{"compound": "monoclinic PtHfS3Se", "space_group": "Pm", "system": "freestanding sheet, 1 monolayer", "method": "MS-PBEl", "theoretical E_g [eV]": 1.17}
{"compound": "orthorhombic Al2In4P5As", "space_group": "Pmm2", "system": "Ti incorporated on the Al sublattice (TiAl) (site 1 of 2), substituted fraction x = 1/4", "method": "vdW-DF-cx", "remark": "doubtful", "total magnetic moment per cell [μB]": 0.999}
{"compound": "orthorhombic In2PdZr", "space_group": "Cmcm", "system": "(001) face, d_slab = 6.9 Å", "method": "HSE06", "remark": "doubtful: it includes the strain energy of another functional's geometry", "surface energy γ [J/m^2]": 1.54}
{"compound": "tetragonal MoNbN", "space_group": "P4/nmm", "system": "(101) face, d_slab = 11.4 Å", "method": "HSE06", "near-Fermi-level density of states (DOS, window half-width ≈ 0.2 eV) [states/eV per atom]": 0.367}
{"compound": "orthorhombic ordered Ga0.8Al0.2N", "space_group": "Imm2", "system": "B incorporated on the Ga sublattice (BGa) (site 2 of 2), 5% B doping", "measured": "Ga0.8Al0.2N (alloy, wurtzite, P63mc): band gap = 3.88 eV (film, 295 K, optical transmission)", "method": "HSE06", "theoretical largest gap near E_F [eV]": 3.546, "theoretical gap between the highest occupied and lowest unoccupied levels [eV]": 3.546}
{"compound": "rhombohedral ordered In0.5Ga0.5Se0.5Te0.5", "space_group": "R3m", "system": "neutral In vacancy (VIn) (next to 1 Ga and 3 Te), 32 atoms per supercell, pure elements as reference", "method": "rev-vdW-DF2", "E_f [eV]": 2.04}
{"compound": "triclinic Au6HfMg5", "space_group": "P-1", "system": "neutral Mg vacancy (VMg) (site 3 of 3), cell size N_atoms = 24", "method": "r2SCAN", "average outward displacement of the defect's nearest neighbors [Å]": -0.160, "largest displacement of a host atom [Å]": 0.197}
{"compound": "RuIr2NiAl4", "space_group": "P4mm", "system": "Pt substituting for Ir (14-fold site), 1 in 8", "method": "r2SCAN", "near-Fermi-level density of states (DOS, window half-width ≈ 0.4 eV) [states/eV per atom]": 0.267}